First-principles data

[BEEF-vdW] titanium aluminide [Cmcm]: average DOS within approximately ±0.4 eV of the Fermi level = 0.870 states/eV per atom
[r2SCAN+rVV10] Cd₃NCl₂I [Pm]: effective mass of electrons = 0.21 m0
[r²SCAN] InAl2P2Sb [Cm], +2.4% uniaxial strain along [100]: first-shell Sb bond distance (max.) = 2.838 Å, mean strain normal to the load axis = -0.502 %
[GGA-PBEsol] TiTaWAl [P4mm]: lowest optical-branch frequency at the BZ center (negative for an imaginary mode) = 131.2 1/cm, ab-plane electron-phonon resistivity at 300 K = 41.81 uOhm cm, c-axis ρe-ph at 300 K = 53.25 uOhm cm, λ = 0.451, average distance an electron travels between collisions at 300 K = 4.761 nm
[HSE] silicon carbide [P3m1]: E_f = -0.31 eV per atom [observed: SiC (phase not stated): formation enthalpy = -15 kcal/mol (298 K)]
[r²SCAN] MgAs₂ [Pna2₁]: cell volume per atom = 26.9 A^3/atom
[rSCAN] TiB [Cmcm]: cell volume per atom = 10.6 A^3/atom [observed: TiB (Pnma): volume = 10.67 Å³/atom (diffraction)]
[GGA-PBEsol] NbRu5Al4 [P4/mmm]: ρ(300 K) = 13.1 uOhm cm